DFT results

FeNi2 (I4/mmm) by MEAM (force field) -> V/N 11.3 A^3/atom
MgZnO2 (P3m1), P3m1 atomic arrangement with 33% mixed pairs by DFT (PBE) -> V/N 12.4 A^3/atom
Co6SiBi4 (P63/mmc) by DFT (PBE) -> V/N 17.5 A^3/atom
yttrium tantalate (I-4m2), +1.6% isotropic strain within the (001) plane by DFT (PBEsol) -> V/N 14.8 A^3/atom; vs expt.: unstrained YTaO4 (P2/c): volume 12.21 Å³/atom (diffraction)
manganese bismuth (Cmcm) by revPBE -> V/N 24.5 A^3/atom; vs expt.: MnBi (P63/mmc): volume 24.50 Å³/atom (diffraction)
Hf3VN4 (Imm2) by DFT (r2SCAN) -> V/N 10.9 A^3/atom
ZnGaAlO4 (R3m) by DFT (PBEsol) -> V/N 10.3 A^3/atom
TiNb2N3 (I4/mmm) by MACE-MPA-0 (machine-learned potential) -> V/N 10.5 A^3/atom
Y2In3BP6 (Cm) by PET-OMat-S (machine-learned potential) -> V/N 24.0 A^3/atom
PbSiGe2 (P3m1), +0.75% isotropic strain within the (0001) plane by DFT (PBE) -> V/N 27.4 A^3/atom
TiPt2Se6 (P-3m1) by rev-vdW-DF2 -> V/N 22.0 A^3/atom
HfTi3O8 (Immm), +1% uniaxial strain along [010] by MACE-MPA-0+D3(BJ) (machine-learned potential) -> V/N 11.1 A^3/atom
CoCuAl5 (Cm), +1.2% uniaxial strain along [010] by DFT (PBEsol) -> V/N 14.2 A^3/atom
PbGeSi14 (P-42m) by DFT (PBEsol) -> V/N 21.2 A^3/atom
Cu8SbAs3 (Amm2), -0.5% isotropic strain within the (010) plane by PET-OMAD-S (machine-learned potential) -> V/N 14.2 A^3/atom
Al2PAs (P3m1) by DFT (LDA) -> V/N 21.1 A^3/atom
YInB2N4 (Cm) by DFT (r2SCAN) -> V/N 12.4 A^3/atom
Sc2In2GaN5 (Cm) by DFT (r2SCAN) -> V/N 11.5 A^3/atom
BaZnSbF (P4/nmm) by PET-MAD-S 1.6+D3(BJ) (machine-learned potential) -> V/N 23.6 A^3/atom; vs expt.: volume 24.08 Å³/atom (293 K, diffraction)
MoFeNi2 (Pmmm), +3% biaxial strain in the (001) plane by DFT (PBEsol) -> V/N 12.2 A^3/atom
Nb2Mo4IrPt (Pm), uniaxial strain ε = -1.6% along [010] by DFT (r2SCAN) -> V/N 15.9 A^3/atom
Zr2Si3C2Ge3 (R3m) by DFT (PBE) -> V/N 17.9 A^3/atom
Cd3SeTe2 (I-4m2), +1.6% isotropic strain within the (001) plane by DFT (PBEsol) -> V/N 32.4 A^3/atom
NaLi2F3 (I4/mmm), +2% uniaxial strain along [001] by DFT (PBE) -> V/N 10.3 A^3/atom